HoNiC2 (Amm2): calculated and measured properties

Volume
- calculated, PBE: 12.06 Å³/atom
- calculated, r2SCAN: 11.86 Å³/atom
- lab: 11.90 Å³/atom (diffraction)